DFT results

TiCuAl2 (space group P4mm) was studied in DFT (PBEsol), where its bulk modulus B_0 equals 117 GPa. La3Cd2 (space group I4/mmm) was studied in HSE06 hybrid DFT, where its elastic stiffness c33 equals 43.46 GPa, its elastic stiffness c44 equals 28.69 GPa, its Poisson's ratio ν_H in the Hill approximation equals 0.261, its longitudinal sound speed in the polycrystalline material equals 3.086 km/s, its v_t (polycrystal) equals 1.754 km/s and its Debye temperature Θ_D from the average sound velocity equals 182.3 K. Within HSE06 hybrid DFT, ordered Mg0.5Zn0.5Se (space group R3m) is found to have a calculated E_g of 2.7 eV. RuNiCu2Al4 (space group Pmmm) was studied in WC (remark: doubtful: it includes the strain energy of another functional's geometry), where its heat of formation equals -0.5 eV atom⁻¹. Within r2SCAN meta-GGA, NaBaLaBr6 (space group P3) is found to have a heat of formation of -2.4 eV atom⁻¹. Mg3ZnS3Te (space group Pm) was studied in SevenNet-0 (machine-learned potential), where its Voigt–Reuss–Hill shear modulus equals 16.40 GPa, its Hill-averaged Young's modulus equals 44.07 GPa, its Poisson's ratio ν_H in the Hill approximation equals 0.343, its longitudinal sound speed in the polycrystalline material equals 4.748 km/s, its v_t (polycrystal) equals 2.320 km/s and its Debye temperature Θ_D from the average sound velocity equals 266.6 K. ZrCl4 (zirconium tetrachloride) (space group I-42m) was studied in HISS, where its calculated E_g equals 6.5 eV. Within PET-OMAD-S (machine-learned potential), Nb2TiSiC4 (space group P3m1) is found to have an elastic stiffness c44 of 51.99 GPa, a Poisson's ratio ν_H in the Hill approximation of 0.339, a longitudinal sound speed in the polycrystalline material of 7.423 km/s, a v_t (polycrystal) of 3.667 km/s and a Debye temperature Θ_D from the average sound velocity of 523.5 K. Within PBEsol+D3(BJ), Al2Se2S (space group Cm) is found to have a calculated lowest direct band-gap energy E_dir of 2.348 eV. TiMoGe2Si2 (space group Amm2) (+2% axial strain along [001] at fixed cross-section) was studied in CHGNet 0.3.0 (machine-learned potential) (remark: without LO-TO splitting), where its highest-frequency Γ mode without LO–TO splitting equals 242 1/cm. Within optB86b-vdW, MoAs (molybdenum monoarsenide) (space group P-6m2) (uniaxial strain ∥ [0001]: -3%) is found to have a calculated E_g of 0.0 eV. YGaAl2N4 (space group Pmm2) (uniaxial strain ∥ [010]: +3.6%) was studied in HSE06 hybrid DFT (remark: without LO-TO splitting), where its highest-frequency Γ mode without LO–TO splitting equals 736 1/cm. In2Al5As4Sb3 (space group R3m) (on the lattice of Ga2Al5As4Sb3) was studied in DFT (PBEsol), where its calculated E_g equals 0.0 eV. TiAu2 (space group I4/mmm) (uniaxial strain ∥ [100]: +2.4%) was studied in r2SCAN meta-GGA, where its cell volume per atom equals 17 Å³ per atom. In the lab, unstrained TiAu2 (I4/mmm) shows a volume of 16.74 Å³/atom (diffraction). Within WC, KHBr2 (space group R-3m) (remark: without LO-TO splitting) is found to have a highest-frequency Γ mode without LO–TO splitting of 978 1/cm. TaNb2N (space group C2/m) was studied in r2SCAN meta-GGA, where its lowest zone-centre optic mode frequency (negative when imaginary) equals 130.2 1/cm.